DFT results

HfTiO4 (Pc) by LDA -> calculated band gap 2.9 eV; vs lab value: HfTiO4 (orthorhombic, Pbcn): optical gap 3.42 eV (film, annealed, indirect allowed transition, XPS Hf:Ti 0.38:0.62, optical absorption)
orthorhombic ordered Ti0.5Zr0.5O2 (#65) by HSE06 -> calculated band gap 3.7 eV; vs lab value: Ti0.5Zr0.5O2 (alloy, Pbcn): band gap 3.65 eV (diffuse reflectance at room temperature)
GeSi5C6 (P3m1), on the lattice of SnSi5C6 by PBEsol -> calculated band gap 1.6 eV
ScZr3Si4 (Imm2), +1% biaxial strain in the (001) plane by LDA -> calculated band gap 0.0 eV
Mg2Zn2S3Se (P3m1), -1.6% biaxial strain in the (0001) plane by HSE06 -> calculated band gap 3.0 eV
rutile TiO2 (#136), biaxially strained by +0.75% in the (001) plane by GW (G0W0 from PBE) -> calculated band gap 3.2 eV; vs lab value: unstrained TiO2 (rutile, P42/mnm): band gap 3.0 eV
hafnium sulfide (HfS2), 2D sheet, with the lattice vectors of PtS2 by HSE06@PBE -> calculated band gap 1.9 eV
ZrMo3Fe3Si6 (Cmm2), at 5 GPa by PBE (remark: not the ground state) -> calculated band gap 0.0 eV
orthorhombic cerium gadolinium copper oxide (CeGdCuO4) (#63) by PBEsol -> calculated band gap 0.0 eV
trigonal ordered HgS0.25Se0.75 (#156) by SCAN -> calculated band gap 0.0 eV
SnGe3Te4 (C2/m) by PBE0 (remark: doubtful: the k-points may have missed a band edge, or a crossing of bands) -> calculated band gap 0.5 eV
trigonal ordered Sn0.75Si0.25SSe (#164) by vdW-DF -> calculated band gap 0.3 eV
orthorhombic ordered Ge0.5Si0.5O2 (#20) by PBE -> calculated band gap 4.4 eV
GeZrO4 (P21/m), -2% uniaxial strain along [010] by PBE -> calculated band gap 3.6 eV
pyrochlore Lu2Ti2O7 (#227), at p = 2 GPa by PBE -> calculated band gap 2.6 eV
Sn2SSe3 (P3m1), on the lattice of W2SSe3 by r²SCAN+rVV10 -> calculated band gap 0.0 eV
BiAs5Se2Te7, sheet by HSE06 -> calculated band gap 0.9 eV
W3MoO12 (P4/mmm), +2.4% biaxial strain in the (110) plane by HSE06@PBE -> calculated band gap 1.7 eV
GeBi3SbS7 (P3m1) by HSE06@PBE -> calculated band gap 1.0 eV
rhombohedral MgGeSn2O6 (#146) by LDA+U -> calculated band gap 1.8 eV
Ba2Mn2Sb2O (P63/mmc), +1% biaxial strain in the (0001) plane by PBEsol -> calculated band gap 0.0 eV; vs lab value: unstrained Ba2Mn2Sb2O (P63/mmc): band gap 0.61 eV (single crystal, transport gap)
2H-SnS2 (P-3m1) by HSE06@PBE -> calculated band gap 2.1 eV; vs lab value: band gap 2.3 eV (hexagonal)
PtNiCuAl (P4mm) by WC -> calculated band gap 0.0 eV
cubic ordered CdTe0.75Se0.25 (#215) by r2SCAN -> calculated band gap 0.9 eV